We ran HSE06 on bismuth orthotantalate (P-1) and found that its E_form is -2.2 eV per atom.
When MoAl₅ (P6₃22) is calculated with r2SCAN, the elastic shear modulus is 106 GPa and the Young's modulus of elasticity is 252 GPa.
When BaPd₃Sn₂ (P6mm) is calculated with r2SCAN, the elastic shear modulus is 27 GPa and the Young's modulus of elasticity is 73 GPa.
When CuCd₂GaTe₄ (I-4) is calculated with r2SCAN, the average volume per atom is 31 A^3/atom.
We ran the study of adsorption in HSE06 (starting from r2SCAN's structures) on the (110) surface of NbPt2 (Immm) and found that its H adsorption energy (HSE06) is -0.56 eV, its ΔE_ads(CO) at the HSE06 level is -1.528 eV and its ΔE_ads(H) − ΔE_ads(CO) (HSE06) is 0.97 eV.
When a neutral S vacancy (VS) in Bi₂TeS₂ (R3m) is calculated with r2SCAN, the change in net magnetic moment per vacancy is 0.00 μ_B.
When Nb5Cu4Si4 (I4/m) is calculated with r2SCAN, the mass density is 7.42 g/cm³, the energy relative to competing phases is -13 meV per atom, the cohesive energy is 5.65 eV per atom and the total density of states (TDOS) at E_F is 0.28 per eV per atom.
When Cu2HgSiS4 (Pmn21) is calculated with HSE06, the valence-band N_v*K* at the HSE06 level is 1.4, the m_h* in the lightest direction (HSE06) is 0.62 m₀, the largest principal hole effective mass (HSE06) is 1.63 m₀, the minimum same-k energy spacing between the topmost valence band and the next near the valence band maximum in HSE06 is 0.04 eV, the assured N_v*K* for holes (HSE06) is 1.1 and the assured HSE06 hole DOS effective mass is 0.85 m₀.
We ran HSE06 on La₂Mn₆Rh₇SbO₂₄ (P-1) and found that its average volume per atom is 11 A^3/atom.
We ran r2SCAN on V₁₆SbSe₁₅ (Cm) and found that its average volume per atom is 19 A^3/atom.
We ran r2SCAN on CoMnN₂ (R3m) and found that its E_form is -0.2 eV per atom.
We ran PBEsol on a (10-1)-oriented surface of Zr₆Ni₂N (C2/m) (spin-restricted) and found that its work function is 3.8 eV.
We ran HSE06 on Ge₃As₂Se₆ (R-3m) and found that its calculated min. direct gap is 0.60 eV and its bandgap calculated with spin–orbit coupling (SOC) is 0.55 eV.
When PdTi₁₅S₃₂ (R3m) is calculated with HSE06, the calculated band gap is 0.6 eV.
We ran r2SCAN on AcHf₄N₆ (Cmcm) and found that its mass density is 11.71 g/cm³, its energy relative to competing phases is -70 meV per atom, its cohesive energy is 7.10 eV per atom and its total density of states (TDOS) at E_F is 0.13 per eV per atom.
When Nb₅Te₄ (I4/m) is calculated with LDA, the bulk modulus B is 108 GPa.
We ran r2SCAN on CaAu₃Ga₃ (P2₁/m) and found that its net spin moment is 0.0 Bohr magnetons per atom.
When Tm₄AsS₃ (Cmmm) is calculated with r2SCAN+rVV10, the E_form is -2.2 eV per atom.
We ran r2SCAN+U on DyCr(BO3)2 (R-3) and found that its mass density is 5.42 g/cm³ and its energy relative to competing phases is 19 meV per atom.
We ran r2SCAN on a (102)-oriented surface of Cu₃InTe₄ (P-4m2) (remark: on the Te side of (102), nearest to Cu and Te) and found that its dissociative adsorption barrier of gas-phase H₂ (r2SCAN) is 0.554 eV, its H₂ dissociated-state energy with the fragments next to each other (r2SCAN meta-GGA) is 0.18 eV and its TS energy for H₂ bond scission calculated with the r2SCAN meta-GGA is 0.55 eV.
We ran r2SCAN on MgCdGe₂As₄ (I-4) and found that its net spin moment is 0.0 Bohr magnetons per atom.
When the (103) surface of BaLaO (P4/nmm) is calculated with r2SCAN+rVV10, the surface formation energy is 0.6 J/m2.
When Ta₂MoSeS₅ (Cm) is calculated with r2SCAN+rVV10, the elastic shear modulus is 34 GPa and the Young's modulus of elasticity is 84 GPa.
We ran r2SCAN on the (10-10) surface of Ta3VCr7Al (P3m1) (no spin) and found that its surface formation energy is 3.1 J/m2.
Measurements on KSbSe2 (P-1) find a volume of 30.48 Å³/atom (diffraction). We ran r2SCAN+rVV10 on KSbSe2 (P-1) and found that its average volume per atom is 30 A^3/atom.
We ran r2SCAN+U on Ruddlesden–Popper Sr₂FeO₃F and found that its calculated min. direct gap is 2.83 eV.
We ran DD-RSH-CAM on lithium calcium aluminium fluoride (P-31c) and found that its calculated E_g^dir − E_g (DD-RSH-CAM) is 0.05 eV.
In experiments on FeTiO3 (ilmenite, R-3), the ordered moment is 4 μB (for Fe). We ran r2SCAN+U on iron titanium trioxide (Cc) and found that its max. atomic moment is 3.40 μ_B, its saturation magnetization is 0.00 T and its energy change from FM to the most stable non-FM ordering is -22 meV per magnetic atom.
We ran r2SCAN on MnFeB₂ (Amm2) and found that its average volume per atom is 8 A^3/atom.
When Ca₄Zr₄Ge₇O₂₄(CO₄) (P1) is calculated with HSE06, the calculated band gap is 5.7 eV.
When Zn3BeSe4 (P-43m) is calculated with HSE06+D3, the net spin moment is 0.0 Bohr magnetons per atom.
We ran r2SCAN on a (001)-oriented surface of TiMn₂Al₅ (P4/mmm) (slab: large) and found that its meta-GGA (r2SCAN) adsorption energy for *H is -0.33 eV, its meta-GGA (r2SCAN) adsorption energy for *S is -2.04 eV and its r2SCAN adsorption energy of H relative to that of S is 1.71 eV.